CdS in P63mc
functional: PBEsol
remark: doubtful
average high-frequency dielectric constant: 6.342
mean long-wavelength refractive index: 2.518
measured: CdS (greenockite, P63mc): refractive index = 2.5; CdS (hexagonal, P63mc): electronic permittivity = 5.3 (298 K)

LiBiTe2 in R-3m
functional: PBE
remark: doubtful
average high-frequency dielectric constant: 16.48
mean long-wavelength refractive index: 4.060

AlN in F-43m
functional: LDA
average high-frequency dielectric constant: 4.540
mean long-wavelength refractive index: 2.131
birefringence Δn (n_e − n_o): 0.000
measured: electronic permittivity = 4.2 (zinc blende); AlN (wurtzite, P63mc): refractive index = 2.15 (300 K, infrared)

cubic BAs in F-43m
functional: PBE
average high-frequency dielectric constant: 9.863
mean long-wavelength refractive index: 3.140
birefringence Δn (n_e − n_o): 0.000
measured: refractive index = 3.29 (at 657 nm, Fabry-Perot interference)

rutile HfO2
functional: PBE
average high-frequency dielectric constant: 4.527
mean long-wavelength refractive index: 2.128
birefringence Δn (n_e − n_o): 0.123
measured: HfO2 (phase not stated): electronic permittivity = 4 (from refractive index squared), refractive index = 1.95 (infrared)

ScInN2 in P4/mmm
functional: PBEsol
remark: doubtful
average high-frequency dielectric constant: 10.87
mean long-wavelength refractive index: 3.298

rock salt CaTe
functional: PBE+D3
average high-frequency dielectric constant: 6.758
mean long-wavelength refractive index: 2.599
birefringence Δn (n_e − n_o): 0.000

Mg3PAs in Pmm2, +2% biaxial strain in the (001) plane
functional: PBEsol
remark: doubtful
average high-frequency dielectric constant: 8.275

Y2Si2O5Se2 in I4/mmm, at 4 GPa
functional: PBEsol
remark: doubtful
average high-frequency dielectric constant: 6.500
mean long-wavelength refractive index: 2.550

zinc blende MgO
functional: PBE
average high-frequency dielectric constant: 3.030
mean long-wavelength refractive index: 1.741
birefringence Δn (n_e − n_o): 0.000
measured: MgO (Fm-3m): refractive index = 1.66 (polycrystal, at 4300 nm, hot-pressed); MgO (phase not stated): electronic permittivity = 2.95 (square of refractive index, labelled sodium D line)

BP in F-43m, constrained to the BAs lattice
functional: PBEsol
average high-frequency dielectric constant: 9.519
mean long-wavelength refractive index: 3.085
birefringence Δn (n_e − n_o): 0.000
measured: unstrained BP (F-43m): refractive index = 3; unstrained BP (zincblende, F-43m): electronic permittivity = 8.6

fluorite-type SiO2 in Fm-3m
functional: PBE
average high-frequency dielectric constant: 4.340
measured: SiO2 (amorphous): electronic permittivity = 2.13 (293 K, square of refractive index)

rhombohedral CsGeBr3 in R3m, +2% biaxial strain in the (0001) plane, other dimensions held
functional: PBE
remark: doubtful
average high-frequency dielectric constant: 3.821
mean long-wavelength refractive index: 1.955

ZrSiC2 in P3m1, biaxial ε_∥ = -1.6%, (0001) plane
functional: r²SCAN+D3(BJ)-ATM
remark: doubtful
average high-frequency dielectric constant: 13.18
mean long-wavelength refractive index: 3.631

GaAl2N3 in Cmc21
functional: r2SCAN
average high-frequency dielectric constant: 4.567

antifluorite K2PtCl6
functional: PBEsol
average high-frequency dielectric constant: 3.443
mean long-wavelength refractive index: 1.855
birefringence Δn (n_e − n_o): 0.000
measured: refractive index = 1.83 (cubic, at 589 nm)

tetragonal γ-LiAlO2, biaxial ε_∥ = +1.6%, (001) plane
functional: LDA
average high-frequency dielectric constant: 2.772
mean long-wavelength refractive index: 1.665
birefringence Δn (n_e − n_o): -0.023
measured: unstrained LiAlO2 (γ, P41212): refractive index = 1.6197 (single crystal, at 633 nm, in the basal plane)